Q: What does DFT-PBEsol give for MgAgAs-type ScAuSn (at 1 GPa)?
A: The lattice constant a is 6.400 Å, the density is 9.138 g/cm³, the mean distance to the nearest neighbour is 2.771 Å, the shortest distance from Au to its first shell of neighbours is 2.771 Å, the longest distance from Au to its first shell of neighbours is 2.771 Å and the change in volume is -0.937 %.
When ScAuSn (MgAgAs type, F-43m) at ambient pressure is measured, a = 6.422 Å (X-ray powder diffraction).

Task: estimate the DFT-PBEsol result for tetragonal MgF2 (at 2 GPa).
Answer: lattice constant a 4.603 Å, lattice constant c 3.046 Å, density 3.205 g/cm³, mean distance to the nearest neighbour 1.972 Å, shortest distance from Mg to its first shell of neighbours 1.972 Å and longest distance from Mg to its first shell of neighbours 1.991 Å
As measured, MgF2 (rutile, P42/mnm) at ambient pressure has a = 4.623, c = 3.052 Å (single crystal, 298 K, single-crystal X-ray diffraction). As measured, MgF2 (sellaite, P42/mnm) at ambient pressure has a density of 3.1 g/cm³.

Q: What does DFT-r2SCAN give for otavite (CdCO3) (space group R-3c)?
A: The lattice constant a is 4.964 Å, the lattice constant c is 16.28 Å, the density is 4.944 g/cm³ and the mean distance to the nearest neighbour is 1.494 Å.
In the lab, it shows a = 4.92, c = 16.296 Å (X-ray powder diffraction) and a density of 5.0265 g/cm³ (otavite, X-ray).

Q: What does DFT-PBEsol give for YHg (space group Pm-3m)?
A: The lattice constant a is 3.666 Å, the density is 9.758 g/cm³, the mean distance to the nearest neighbour is 3.175 Å and the mean distance from Hg to its 8 nearest neighbours is 3.175 Å.
In experiments on it, a = 3.682 Å (CsCl type, 298 K).

Q: What does DFT-PBEsol give for D022-TiGa3 (space group I4/mmm)?
A: The lattice constant a is 3.745 Å, the lattice constant c is 8.677 Å, the density is 7.014 g/cm³ and the mean distance to the nearest neighbour is 2.648 Å.
Experiment gives it a = 3.789, c = 8.734 Å (D022).

Q: What does DFT-PBEsol give for ordered Ga0.5Al0.5As (space group P3m1) (+2.4% uniaxial strain along [0001])?
A: The lattice constant a is 3.994 Å, the lattice constant c is 6.758 Å, the density is 4.385 g/cm³, the mean distance to the nearest neighbour is 2.466 Å, the shortest distance from As to its first shell of neighbours is 2.462 Å and the longest distance from As to its first shell of neighbours is 2.508 Å.

Task: estimate the DFT-PBEsol result for rock-salt TiC (space group Fm-3m).
Answer: lattice constant a 4.293 Å, density 5.026 g/cm³, mean distance to the nearest neighbour 2.147 Å and mean distance from C to its 6 nearest neighbours 2.147 Å
Experimentally, TiC (Fm-3m) has a = 4.329 Å (face-centred cubic) and a density of 4.93 g/cm³ (cubic, 293 K).

Q: What does DFT-PBEsol give for ordered AlP0.5As0.5 (space group P3m1)?
A: The lattice constant a is 3.933 Å, the lattice constant c is 6.463 Å, the density is 3.065 g/cm³, the mean distance to the nearest neighbour is 2.395 Å, the shortest distance from P to its first shell of neighbours is 2.378 Å and the longest distance from P to its first shell of neighbours is 2.392 Å.